Task: estimate the PBEsol result for the (10$\bar{1}$0) Hf$_3$Sb$_2$S$_3$ surface (space group P$\bar{6}$2m) (6.3 Å film).
Answer: electron work function 3.6 eV

Task: estimate the PBEsol result for the (11-20) surface of silver subfluoride (Ag2F) (space group P-3m1) (4.4 Å film).
Answer: electron work function 4.5 eV

Q: What does r2SCAN give for the (001) surface of NbGe2 (space group I4/mmm) (17.0 Å film)?
A: The electron work function is 4.2 eV.

Task: estimate the LDA result for the (100) Ti$_3$CN$_2$ surface (space group C2/m) (4.5 Å film).
Answer: electron work function 4.1 eV

Task: estimate the r2SCAN result for a slab cut parallel to the (111) plane of TiCo$_3$ (about 8 Å thick, with Rh for the outermost Co) (remark: doubtful).
Answer: electron work function 5.0 eV

Q: What does PBE give for the (100) ZrNiSi$_2$ surface (space group Pmn2$_1$) (7.7 Å film)?
A: The electron work function is 4.0 eV.

Q: What does PBE give for the (100) RuIrNiSi$_6$ surface (space group Imm2) (5.8 Å film)?
A: The electron work function is 4.9 eV.

Q: What does PBEsol give for the (010) ordered ThSi$_{0.5}$Ge$_{0.5}$ surface (space group Pmc2$_1$) (5.9 Å film)?
A: The electron work function is 3.3 eV.

Q: What does rev-vdW-DF2 give for an ultrathin sheet of tetragonal ferrous telluride (3 layers)?
A: The electron work function is 4.5 eV.
In the lab, FeTe (P4/nmm) shows a work function of 4.43 eV (film, 10 layers, (001) face, UPS).

Task: estimate the PBE+D3(BJ) result for a sheet of NbSSe (space group P63mc) (2 layers) (remark: doubtful).
Answer: electron work function 5.9 eV

Task: estimate the HSE06 result for the (100) surface of marcasite-type RuSb2 (space group Pnnm) (9.0 Å film).
Answer: electron work function 4.8 eV

Q: What does r2SCAN give for the (110) surface of TaTiRu2 (space group P4/mmm) (6.6 Å film)?
A: The electron work function is 4.7 eV.

Q: What does PBE give for the (001) MnP-type nickel monosilicide surface (11.2 Å film)?
A: The electron work function is 4.5 eV.
As measured, NiSi (Pnma) has a work function of 4.82 eV.

Q: What does PBEsol give for the (10$\bar{1}$1) Sn$_4$As$_3$ surface (space group R$\bar{3}$m) (7.0 Å film)?
A: The electron work function is 4.4 eV.

Q: What does PBEsol give for the (10$\bar{1}$0) Au$_3$CuSn$_4$ surface (space group P$\bar{3}$m1) (7.4 Å film)?
A: The electron work function is 4.3 eV.

Q: What does PBEsol give for the (010) surface of Ni2GeSi (space group Pmc21) (16.8 Å film)?
A: The electron work function is 4.2 eV.

Q: What does PBEsol give for a (11$\bar{2}$0) slab of elemental ruthenium (Ru) (6.8 Å film)?
A: The electron work function is 4.3 eV.
In experiments on Ru (P63/mmc), the work function is 4.75 eV.

Q: What does PBE+D3(BJ) give for the (001) rock-salt indium monoarsenide surface (space group Fm$\bar{3}$m) (8.5 Å film)?
A: The electron work function is 4.6 eV.
Experiment gives InAs (zincblende, F-43m) a work function of 4.55 eV.

Task: estimate the PBEsol result for the (010) Ti$_2$HfCN$_2$ surface (space group Imm2) (8.7 Å film).
Answer: electron work function 3.1 eV

Task: estimate the PBEsol result for a (110) slab of copper (Cu) (3.8 Å film).
Answer: electron work function 4.5 eV
Measurements on the (110) surface of Cu (Fm-3m) find a work function of 4.7 eV (fcc, (110) face).

Task: estimate the rev-vdW-DF2 result for a slab cut parallel to the (100) plane of gallium(III) antimonide (GaSb) (about 11 Å thick, with As for the outermost Sb).
Answer: electron work function 4.9 eV

Task: estimate the PBEsol result for the (11-20) surface of trigonal BaSi2 (space group P-3m1) (4.1 Å film).
Answer: electron work function 3.0 eV

Q: What does r2SCAN give for the (010) surface of ZrTiNbN3 (space group Imm2) (8.8 Å film)?
A: The electron work function is 2.5 eV.

Q: What does rev-vdW-DF2 give for the (10$\bar{1}$0) KSnAs surface (space group P6$_3$mc) (14.2 Å film) (remark: doubtful: the cells may differ in a second way, such as a distortion that only some of them made, so their differences needn't come from the stated change)?
A: The electron work function is 3.6 eV.

Q: What does PBE give for the (11$\bar{2}$0) CaMg surface (space group R$\bar{3}$m) (11.1 Å film)?
A: The electron work function is 2.7 eV.

Q: What does PBEsol give for a slab cut parallel to the (001) plane of WNbSi$_4$ (about 12 Å thick, with Al for the outermost Si)?
A: The electron work function is 3.3 eV.

Task: estimate the PBEsol result for the (100) RhCuAl$_4$ surface (space group I422) (6.0 Å film).
Answer: electron work function 4.4 eV

Task: estimate the LDA result for the (100) ordered Zr$_{0.5}$Ti$_{0.5}$Si surface (space group Pmn2$_1$) (7.5 Å film).
Answer: electron work function 4.0 eV

Task: estimate the PBE result for the (001) C49 titanium disilicide surface (10.6 Å film).
Answer: electron work function 4.4 eV
When TiSi2 (Fddd) is measured, the work function is 3.95 eV.

Q: What does WC give for the (100) surface of CoNiGeSi (space group P21) (4.6 Å film)?
A: The electron work function is 4.7 eV.

Task: estimate the r2SCAN+rVV10 result for the (001) IrGe surface (space group Pnma) (12.5 Å film).
Answer: electron work function 4.8 eV

Q: What does HSE06 give for the (100) RuAl$_2$ surface (space group I4/mmm) (6.3 Å film)?
A: The electron work function is 4.2 eV.